Calculated properties

Compound; Space group; System; Theory; Result; experiment
η-AuSn4; Ccce; +1.6% biaxial strain in the (001) plane; DFT (r2SCAN); "lattice constant a 6.594 Å; unit cell dimension b 12.22 Å; c lattice constant 6.435 Å; calculated density 8.602 g cm⁻³; mean NN distance 2.905 Å; d_min(Au–first shell) 2.905 Å"; "AuSn4 (Ccce): a = 6.516 Å (298 K, Bond X-ray diffractometry, on the paper's own axes); unstrained AuSn4 (η, PtSn4 type, Aea2): density = 9.2 g/cm³"
Ti2PSe2; C2/m; -; r2SCAN+D3(BJ); "lattice constant a 6.068 Å; unit cell dimension b 3.505 Å; c lattice constant 9.117 Å; calculated density 5.000 g cm⁻³; mean NN distance 2.500 Å; Ti–neighbour distance averaged over the 6 closest atoms 2.508 Å"; -
Al3InP2Sb2; R3m; +0.5% equibiaxial strain in (0001); hybrid DFT (HSE06); "lattice constant a 4.214 Å; c lattice constant 40.91 Å; calculated density 3.969 g cm⁻³; mean NN distance 2.486 Å; d_min(Al–first shell) 2.359 Å; first-shell Al bond distance (max.) 2.655 Å"; -
NbTaSr2O7; Cm; -; DFT (r2SCAN); "lattice constant a 6.892 Å; unit cell dimension b 10.31 Å; c lattice constant 5.641 Å; calculated density 4.752 g cm⁻³; mean NN distance 1.965 Å; conventional unit cell angle β 102.1 deg"; -
La4Se3S3; Pmc21; -; hybrid DFT (HSE06); "lattice constant a 4.209 Å; unit cell dimension b 16.36 Å; c lattice constant 7.735 Å; calculated density 5.541 g cm⁻³; mean NN distance 2.941 Å"; -
Sn3Ge2; Imm2; pressure: 0.5 GPa; DFT (r2SCAN); "lattice constant a 4.383 Å; unit cell dimension b 4.383 Å; c lattice constant 31.06 Å; calculated density 5.581 g cm⁻³; mean NN distance 2.652 Å; d_min(Sn–first shell) 2.658 Å"; -
SrLa2YRu; P4/mmm; -; DFT (r2SCAN); "lattice constant a 5.617 Å; c lattice constant 5.692 Å; calculated density 5.136 g cm⁻³; mean NN distance 3.049 Å"; -
AlWBa2O6; Fm-3m; -; DFT (r2SCAN); "lattice constant a 7.927 Å; calculated density 7.754 g cm⁻³; mean NN distance 2.138 Å; Ba–neighbour distance averaged over the 12 closest atoms 2.803 Å"; -
In2CdSiN4; I-42m; pressure: 10 GPa; DFT (r2SCAN); "lattice constant a 4.849 Å; c lattice constant 8.757 Å; calculated density 6.873 g cm⁻³; mean NN distance 1.890 Å"; -
SiO2; P6322; -; DFT (r2SCAN); "lattice constant a 5.036 Å; c lattice constant 8.565 Å; calculated density 2.121 g cm⁻³; mean NN distance 1.606 Å; d_min(O–first shell) 1.602 Å; first-shell O bond distance (max.) 1.611 Å"; "a = 5.01 Å (β-tridymite (intermediate)); SiO2 (hexagonal quartz-like): density = 2.65 g/cm³"
Pt3Se4Te2; P3m1; -; r2SCAN+D3(BJ); "lattice constant a 3.850 Å; c lattice constant 15.36 Å; calculated density 9.740 g cm⁻³; mean NN distance 2.574 Å; d_min(Se–first shell) 2.541 Å; first-shell Se bond distance (max.) 2.568 Å"; -
HgSe; Pnma; -; r2SCAN+D3(BJ); "lattice constant a 8.408 Å; unit cell dimension b 4.162 Å; c lattice constant 6.320 Å; calculated density 8.395 g cm⁻³; mean NN distance 2.567 Å; d_min(Se–first shell) 2.567 Å"; HgSe (tiemannite, F-43m): density = 8.239 g/cm³ (calculated from X-ray cell)
Co2RuFeZr2Sc2; I4mm; -1.2% equibiaxial strain in (001); DFT (r2SCAN); "lattice constant a 4.438 Å; c lattice constant 12.64 Å; calculated density 7.297 g cm⁻³; mean NN distance 2.709 Å; d_min(Sc–first shell) 2.732 Å; first-shell Sc bond distance (max.) 3.175 Å"; -
Sn2Si3C4Ge; P3m1; uniaxially strained by +1% along [11-20]; DFT (r2SCAN); "lattice constant a 3.421 Å; c lattice constant 14.31 Å; calculated density 5.034 g cm⁻³; mean NN distance 2.025 Å; d_min(Ge–first shell) 2.263 Å; first-shell Ge bond distance (max.) 2.366 Å"; -
TaLaSr2O6; R-3; -; DFT (r2SCAN); "lattice constant a 6.066 Å; c lattice constant 14.35 Å; calculated density 6.438 g cm⁻³; mean NN distance 2.139 Å"; -
InLiNa2Br2Cl4; P1; -; DFT (r2SCAN); "lattice constant a 6.714 Å; unit cell dimension b 6.732 Å; c lattice constant 7.681 Å; calculated density 2.937 g cm⁻³; mean NN distance 2.596 Å; d_min(Br–first shell) 2.636 Å"; -
SnK2H6; P-3m1; -; DFT (r2SCAN); "lattice constant a 5.692 Å; c lattice constant 4.592 Å; calculated density 2.615 g cm⁻³; mean NN distance 2.089 Å"; -
Cs2ClBr; P4/mmm; -; hybrid DFT (HSE06); "lattice constant a 5.096 Å; c lattice constant 7.208 Å; calculated density 3.381 g cm⁻³; mean NN distance 3.604 Å"; -
AgNCO; P21/m; +2% equibiaxial strain in (001); r2SCAN+D3(BJ); "lattice constant a 3.360 Å; unit cell dimension b 6.274 Å; c lattice constant 5.510 Å; calculated density 4.288 g cm⁻³; mean NN distance 1.422 Å; d_min(N–first shell) 1.199 Å"; "AgNCO (P21/m): a = 5.474, b = 6.378, c = 3.417 Å (neutron powder diffraction, on the paper's own axes); unstrained AgNCO (P21/m): density = 4 g/cm³ (cyanate)"
Ag2CdSiS4; Pmn21; +1.2% biaxial strain in the (010) plane; DFT (r2SCAN); "lattice constant a 7.740 Å; unit cell dimension b 6.942 Å; c lattice constant 6.686 Å; calculated density 4.479 g cm⁻³; mean NN distance 2.285 Å; d_min(Si–first shell) 2.131 Å"; Ag2CdSiS4 (Pmn21): a = 7.957 Å (single crystal, 294 K, single-crystal X-ray diffraction, on the paper's own axes)
Ca2Ta2O7; Fd-3m; -4.5% uniaxial strain along [111]; DFT (r2SCAN); "lattice constant a 10.35 Å; calculated density 6.651 g cm⁻³; mean NN distance 2.028 Å; d_min(O–first shell) 1.931 Å; first-shell O bond distance (max.) 2.254 Å; average Poisson strain 1.031 %"; unstrained Ca2Ta2O7 (pyrochlore, Fd-3m): a = 10.42 Å
AuTa4C2As; P-6m2; -; DFT (r2SCAN); "lattice constant a 3.257 Å; c lattice constant 12.62 Å; calculated density 14.61 g cm⁻³; mean NN distance 2.334 Å"; -
ZnMoNb2; P4/mmm; uniaxially strained by -0.75% along [110]; DFT (r2SCAN); "lattice constant a 3.272 Å; c lattice constant 6.112 Å; calculated density 8.808 g cm⁻³; mean NN distance 2.759 Å; d_min(Mo–first shell) 2.753 Å; first-shell Mo bond distance (max.) 3.272 Å"; -
antifluorite Mg2C; -; -; DFT (r2SCAN); "lattice constant a 5.422 Å; calculated density 2.526 g cm⁻³; mean NN distance 2.348 Å; d_min(C–first shell) 2.348 Å; first-shell C bond distance (max.) 2.348 Å"; density = 2.503 g/cm³ (cubic)
Mo2WS5Se; P3m1; -; r2SCAN+D3(BJ); "lattice constant a 3.191 Å; c lattice constant 18.66 Å; calculated density 6.208 g cm⁻³; mean NN distance 2.416 Å"; -
TaLaCa2O6; R-3; -; DFT (r2SCAN); "lattice constant a 5.926 Å; c lattice constant 14.26 Å; calculated density 5.698 g cm⁻³; mean NN distance 2.105 Å; d_min(Ca–first shell) 2.315 Å; first-shell Ca bond distance (max.) 2.526 Å"; -
Cu3AsSe3S; R3m; pressure: 2 GPa; DFT (r2SCAN); "lattice constant a 7.715 Å; c lattice constant 9.339 Å; calculated density 5.532 g cm⁻³; mean NN distance 2.297 Å; d_min(Cu–first shell) 2.233 Å; first-shell Cu bond distance (max.) 2.370 Å"; -
monoclinic In2Ge2O7; -; +0.5% equibiaxial strain in (001); DFT (r2SCAN); "lattice constant a 6.735 Å; unit cell dimension b 8.868 Å; c lattice constant 4.923 Å; calculated density 5.638 g cm⁻³; mean NN distance 1.816 Å; d_min(In–first shell) 2.130 Å"; In2Ge2O7 (C2/m): a = 6.647, b = 8.773, c = 4.918 Å (300 K, X-ray diffraction, on the paper's own axes)
CdAg2SiSSe3; Cm; -1% equibiaxial strain in (001); hybrid DFT (HSE06); "lattice constant a 8.025 Å; unit cell dimension b 8.130 Å; c lattice constant 7.266 Å; calculated density 5.226 g cm⁻³; mean NN distance 2.351 Å; d_min(Ag–first shell) 2.542 Å"; -
PtCuRu2O8; Immm; -0.5% equibiaxial strain in (100); DFT (r2SCAN); "lattice constant a 6.258 Å; unit cell dimension b 6.242 Å; c lattice constant 6.352 Å; calculated density 7.880 g cm⁻³; mean NN distance 1.914 Å; d_min(O–first shell) 1.865 Å"; -
Zn3Cd2MgTe6; P3m1; -; hybrid DFT (HSE06); "lattice constant a 4.475 Å; c lattice constant 22.05 Å; calculated density 5.259 g cm⁻³; mean NN distance 2.718 Å"; -
ScGe2; Cmcm; -; DFT (r2SCAN); "lattice constant a 3.874 Å; unit cell dimension b 15.03 Å; c lattice constant 3.788 Å; calculated density 5.729 g cm⁻³; mean NN distance 2.681 Å"; -